Calculated properties

formula & symmetry & system & functional & remark & result & observed \\
\hline
Na$_2$FeVO$_4$ & C2/m & - & PBE & - & enthalpy of formation -1.75 eV atom⁻¹ & - \\
Sn$_3$Si & P3m1 & -3% biaxial strain in the (0001) plane, other dimensions held & PBE+D3 & - & strain energy E$_s$ 21.04 meV per atom; mean biaxial stress (tension positive) -3.698 GPa & - \\
Zr$_7$NbN$_8$ & C2/m & - & SevenNet-l3i5 (machine-learned potential) & - & Voigt–Reuss–Hill shear modulus 115.8 GPa; polycrystalline Young's modulus (Hill) 301.0 GPa; isotropic Poisson ratio (VRH) 0.300; v$_L$ (polycrystal) 7.492 km/s; aggregate shear-wave velocity V$_S$ 4.003 km/s; Debye temperature from elastic constants 579.6 K & - \\
Sr$_4$MgTi$_3$O$_{10}$ & Cm & - & PBEsol & - & mean density of states in a window of roughly ±0.4 eV centred on E$_F$ 0.238 states/eV per atom & - \\
Zr$_2$Au$_3$In$_3$ & Amm2 & - & PBE & doubtful: it includes the strain energy of another functional's geometry & enthalpy of formation -0.32 eV atom⁻¹ & - \\
Pd & - & - & optB88-vdW & - & mean density of states in a window of roughly ±0.2 eV centred on E$_F$ 2.203 states/eV per atom; Fermi-surface average of v$_F$ 2.794 10⁵ m/s; Voigt–Reuss–Hill shear modulus 42.30 GPa; polycrystalline Young's modulus (Hill) 117.4 GPa; elastic constant C$_{11}$ 205.8 GPa; elastic constant C$_{12}$ 159.1 GPa & shear modulus 50 GPa (fcc, 293 K), Young's modulus 123 GPa (polycrystal, conventional grain size), C11 227.1 GPa (single crystal, 300 K), C12 176 GPa (single crystal, 300 K) \\
CaZn3O4 & Pm & - & rigid-ion Morse (force field) & - & Voigt–Reuss–Hill shear modulus 19.02 GPa; polycrystalline Young's modulus (Hill) 54.18 GPa & - \\
TiVN$_2$ & Pmm2 & - & PET-MAD-S 1.6 (machine-learned potential) & - & mean atomic volume 9.1 Å^3/atom & - \\
NbOS & Cmmm & at 6 GPa & LDA & - & mean atomic volume 14.5 Å^3/atom & - \\
PbSi$_3$C$_2$Ge$_2$ & Pm & +1% uniaxial strain along [001] & SevenNet-0 (machine-learned potential) & - & strain energy E$_s$ 0.464 meV per atom; uniaxial stress (tension positive) 0.871 GPa & - \\
MgZnO2 & Pmc21 & - & LDA & - & mean atomic volume 11.5 Å^3/atom & - \\
Y$_2$Ga$_3$N$_5$ & R-3m & - & AM05 & - & enthalpy of formation -0.83 eV atom⁻¹ & - \\
W2S3Se & P3m1 & - & HSE06 & - & theoretical lowest direct band-gap energy E$_{dir}$ 1.985 eV & - \\
TiSi & Cmmm & +2% uniaxial strain along [010], other dimensions held & MACE-MPA-0 (machine-learned potential) & - & strain energy E$_s$ 1.795 meV per atom; uniaxial stress (tension positive) 1.987 GPa & - \\
Na$_2$LiS$_3$ & Amm2 & +2% biaxial strain in the (001) plane & r2SCAN & - & directionally averaged hole effective mass (harmonic mean) 0.896 mₑ & - \\
WMo2ReS8 & P3m1 & +0.5% biaxial strain in the (0001) plane & PBE+D3(BJ) & - & mean atomic volume 17.3 Å^3/atom & - \\
TaSbO$_5$ & Pm & -4.5% biaxial strain in the (001) plane & SevenNet-l3i5 (machine-learned potential) & doubtful & strain energy E$_s$ 60.24 meV per atom; mean biaxial stress (tension positive) -13.44 GPa & - \\
Ag2PbPI & P3m1 & - & rev-vdW-DF2 & - & enthalpy of formation -0.15 eV atom⁻¹ & - \\
Ge3Si5C4 & Pm & -1.2% biaxial strain in the (100) plane & r2SCAN & doubtful & strain energy E$_s$ 2.831 meV per atom & - \\
LaAl$_4$ & I4/mmm & - & revPBE & - & mean density of states in a window of roughly ±0.2 eV centred on E$_F$ 0.505 states/eV per atom & - \\
TaNb2Ru9 & Cmmm & - & PET-OMat-S (machine-learned potential) & - & Voigt–Reuss–Hill shear modulus 115.5 GPa; polycrystalline Young's modulus (Hill) 300.6 GPa; isotropic Poisson ratio (VRH) 0.302; v$_L$ (polycrystal) 5.840 km/s; aggregate shear-wave velocity V$_S$ 3.113 km/s; Debye temperature from elastic constants 421.5 K & - \\
Y$_3$Si$_6$N$_{11}$ & P4bm & - & r2SCAN & - & mean atomic volume 11.9 Å^3/atom & - \\
KRbGe2O3 & R-3m & - & LDA & - & ρ 4.083 g/cm³; average distance from each atom to its closest neighbor 2.142 Å; a-axis lattice constant 5.591 Å; cell parameter along the c axis 14.32 Å; average of the 3 shortest interatomic distances from the Ge site 1.864 Å & - \\
Tl$_2$V$_4$O$_9$ & C2/m & - & PBE+U & - & enthalpy of formation -2.19 eV atom⁻¹ & - \\
Pt3Al & Pm-3m & - & PBEsol & - & incompressibility 255 GPa & - \\
ZrNb3 & Cmmm & - & ADP (force field) & doubtful: it relaxed to a cell whose proportions differ from the given one's by over 8% & mean atomic volume 18.9 Å^3/atom & - \\
WVSe$_2$Te$_2$ & - & free-standing 2D crystal, +3% uniaxial strain along a shortest lattice vector & PBEsol & - & a-axis lattice constant 3.334 Å; lattice parameter b 6.062 Å; average distance from each atom to its closest neighbor 2.570 Å; thickness between the outermost atoms 3.865 Å; minimum first-shell coordination distance d$_{min}$ of W 2.497 Å; resulting in-plane strain in the transverse direction -0.567 % & - \\
Ga$_3$AlN$_4$ & P3m1 & +1% biaxial strain in the (10-10) plane, other dimensions held & GFN1-xTB (tight binding) & - & strain energy E$_s$ 1.864 meV per atom; mean biaxial stress (tension positive) 2.232 GPa & - \\
Ni$_2$AuPb & Fm-3m & on the lattice of Ni2AuSn & PBEsol & - & average distance from each atom to its closest neighbor 2.647 Å; average of the 8 shortest interatomic distances from the Pb site 2.647 Å & - \\
Cd$_5$ZnSSe$_5$ & Cm & - & Stillinger-Weber (force field) & - & mean atomic volume 26.3 Å^3/atom & - \\
Sr$_2$ZnTeO$_6$ & C2/m & - & PBE+D3 & doubtful & directionally averaged hole effective mass (harmonic mean) 1.873 mₑ & - \\
In$_3$GaP$_2$As$_2$ & R3m & - & PBE & - & mean atomic volume 26.6 Å^3/atom & - \\